First-principles data

[HSE06 with spin-orbit coupling] Mg2BiN (Imma): calculated VBM–CBM gap = 0.00 eV
[r2SCAN+U] BaSrTi2O6 (P4/mmm): formation energy = -3.43 eV per atom
[r2SCAN+rVV10] Ca7Sb3N2 (I4/mmm): formation energy = -1.26 eV per atom
[r2SCAN+rVV10] orthorhombic SiP: K0 = 36 GPa
[HSE06] Ag2GeTeS2 (Cc): calculated smallest direct band-gap energy Eg,dir = 1.39 eV
[r2SCAN] NbRh4In3 (I4/mmm), (116)-oriented surface: workfunction = 4.24 eV
[r2SCAN] MnRuAs4 (P2/m): K0 = 99 GPa
[r2SCAN] RbLiCdO2 (C2/m): density = 4.85 g/cm3, energy relative to competing phases = 0 meV per atom, cohesive energy = 3.29 eV per atom
[r2SCAN] Rh4InAs3 (Pm): volume per atom = 16.3 Å³/atom
[r2SCAN+U] Lu2Mn2O7 (Fd-3m): net magnetic moment μ = 0.55 μB per atom [experimental value: saturation moment per atom 0.4727 μB (powder, 5 K, magnetization versus field)]
[HSE06] ZnBe3Te4 (I-42m): calculated VBM–CBM gap = 2.75 eV
[G₀W₀@r2SCAN (with r2SCAN's spin-orbit coupling added)] PtSiSb (Pbca): calculated lowest direct energy gap at the G0W0 level including spin–orbit interaction = 0.53 eV, calculated G₀W₀+SOC gap difference Eg(direct) − Eg(fundamental) = 0.18 eV
[r2SCAN] Ga2SnTe (I-42d): volume per atom = 29.9 Å³/atom
[r2SCAN+rVV10] Y2SiSe (Cmcm): volume per atom = 22.7 Å³/atom
[HSE06] Ag4TeSe2 (P1): calculated smallest direct band-gap energy Eg,dir = 1.03 eV
[r2SCAN] Ca3LaCr2Ti2O12 (Pm): elastic shear modulus = 102 GPa, Young's modulus = 260 GPa